Calculations on Cs2O3Sn (No. 63) with hybrid DFT (HSE06) yield a theoretical energy gap of 4.19 eV. Calculations on Ca7Mg2N6 (No. 12) with r2SCAN+U yield a ΔE_f of -0.91 eV per atom. With DFT (r2SCAN), we obtain for HgS4SiTl2 (No. 121) an atomic volume of 25.0 Å^3/atom. With vdW-DF-cx, we obtain for BF10Ge6LiN6 (No. 4) a net magnetic moment μ of 0.00 μ_B/atom. With r2SCAN+rVV10, we obtain for Al2AsInMgSe4 (No. 1) an atomic volume of 25.8 Å^3/atom. Calculations on the hydrogen interstitial (H_i) in AlO4RbTi (No. 33) with the study of a defect (r2SCAN, against HSE06's band edges) yield a defect formation energy at mid-gap under the most favorable growth conditions of 0.73 eV. With r2SCAN+rVV10, against HSE06's band edges, we obtain for silicon replacing phosphorus (SiP) in Al14As3P11 (No. 143) a dopant acceptor ionization energy E_A − E_V of 0.75 eV and a trap depth of the deepest defect level, relative to the nearest band edge of 0.75 eV. Calculations on C8Sc3V7 (No. 166) with DFT (r2SCAN) yield a mass density of 5.08 g/cc, a decomposition energy ΔE_d (compound minus competing phases) of 128 meV/atom, a cohesive energy of 6.41 eV per atom and an electronic DOS g(E_F) of 0.32 per eV per atom. With hybrid DFT (HSE06), we obtain for Mg3S2Se (No. 63) a theoretical energy gap of 4.07 eV. With DD-RSH-CAM with spin-orbit coupling, we obtain for HgLi2O4Si (No. 121) a theoretical energy gap of 4.19 eV. Experiment gives SbSiTe3 (R-3) a band gap of 0.6 eV (powder, optical absorption edge). With r2SCAN+rVV10, we obtain for SbSiTe3 (No. 148) a theoretical minimum direct energy gap of 0.72 eV. With DFT (r2SCAN), we obtain for a neutral copper vacancy (VCu) in Cu3Na3P2 (No. 166) a total magnetic moment change ΔM upon vacancy formation of 0.64 Bohr magnetons. Calculations on the (001) surface of LiThB4C4 (P4/mnc) with DFT (r2SCAN) (remark: on (001), C next to Th, H to Li and Th) yield a dissociative chemisorption energy of CH4 with fragments on neighbouring sites at the r²SCAN level of -0.88 eV. With DFT (r2SCAN), we obtain for the (001) surface plane of B3O6Y (No. 14) a specific surface energy of 0.53 J/m². With DFT (r2SCAN), we obtain for Au2Hf3N6Zr4 (No. 166) a shear modulus G of 119 GPa and a modulus of elasticity in tension of 300 GPa. Calculations on Ti16O31 (C2/m) with DFT (r2SCAN) yield a ΔE_f of -3.28 eV per atom.